Computed values

Compound  Symmetry  Case  Functional  Result  experiment
HfSi₂O₆  C2  using the TiSi₂O₆ cell parameters  PBE0  calculated E_g^dir 8.013 eV  -
BaAl₂ZrO₆  R32  -  QSGW  calculated E_g^dir 5.857 eV  -
GeSiO₄  Cmmm  -  HSE06  calculated E_g^dir 5.383 eV; Voigt–Reuss–Hill shear modulus 185.0 GPa; VRH Young's modulus 456.2 GPa; ν_VRH 0.233; polycrystalline longitudinal elastic wave velocity v_l 9.948 km/s; polycrystalline shear wave velocity 5.870 km/s  -
tetradymite-type Bi₂Te₂Se  -  ε_[11̄00] = -1.5%, uniaxial  DD-r²SCANH  calculated E_g^dir 0.701 eV  unstrained Bi2Te2Se (R-3m): band gap = 0.3 eV
BaSeI  Immm  using the BaSeBr cell parameters  HSE06  calculated E_g^dir 2.916 eV  -
Tl₄CdHgSi₂S₈  P4̄2m  -  evGW0@r²SCAN  calculated E_g^dir 2.233 eV; median optical transition energy 6.148 eV  -
CsTaAs₂O₈  C2/m  +0.5% isotropic strain within the (010) plane  HSE06  calculated E_g^dir 5.095 eV; E_strained − E_unstrained -0.045 meV atom⁻¹; mean in-plane normal stress in the tension-positive convention 0.215 GPa  -
CO2  P42/mnm  -  PBEsol+D3(BJ)  calculated E_g^dir 6.923 eV  -
C₁₀H₆Br₂N₄  P1̄  -  DD-PBE0  calculated E_g^dir 3.753 eV  -
Sc₃O₄At  P4/mmm  -  HSE06  calculated E_g^dir 2.917 eV; median optical transition energy 7.785 eV  -
C₁₃H₁₀N₄O₅  C2  -  vdW-DF3-opt2  calculated E_g^dir 1.976 eV  -
MgPbSnTe₃  P3m1  -  r²SCANh  calculated E_g^dir 1.106 eV  -
CH₆F₆N₃As  R3̄m  at a pressure of 6 GPa  LDA  calculated E_g^dir 2.703 eV  -
GaAl₂Sb₃  P3m1  P3m1 ordering, 17% unlike pairs  PBEsol  calculated E_g^dir 0.439 eV  -
CsRbAgBi  P21/m  -  HSE06  calculated E_g^dir 1.274 eV; directionally averaged hole effective mass (harmonic mean) 2.150 mₑ  -
FeNb₂S₆  Cm  +1.6% strain along the [010] axis, no transverse cell relaxation  DSH  calculated E_g^dir 1.933 eV  -
Sr₂HfZrF₁₂  C222  -  HSE06  calculated E_g^dir 8.896 eV  -
YCuSTe  P2₁/c  -  HSE06  calculated E_g^dir 1.183 eV; directionally averaged hole effective mass (harmonic mean) 0.434 mₑ  -
antipolar orthorhombic zirconium(IV) oxide  -  +0.8% isotropic strain within the (001) plane  PBEsol  calculated E_g^dir 3.836 eV  unstrained ZrO2 (monoclinic, P21/c): smallest direct gap = 5.3 eV (electron energy loss spectroscopy)
CsSnI₃ (caesium tin iodide)  Cmcm  -  GW (G₀W₀@r²SCAN)  calculated E_g^dir 3.023 eV  -
La₂Y₃ScO₉  P3m1  -  HSE06  calculated E_g^dir 5.067 eV  -
Au₂CdSnS₄  I4̄2m  -  HSE06  calculated E_g^dir 0.310 eV; directionally averaged hole effective mass (harmonic mean) 0.144 mₑ  -
CdB₂O₄ (cadmium metaborate)  I4/m  -  mTASK  calculated E_g^dir 5.804 eV  -
LiIrGe₂O₆  R3  -  HSE06  calculated E_g^dir 2.120 eV; Voigt–Reuss–Hill shear modulus 91.06 GPa; VRH Young's modulus 236.2 GPa; elastic tensor component C11 353.3 GPa; elastic tensor component C12 135.8 GPa; elastic tensor component C13 119.3 GPa  -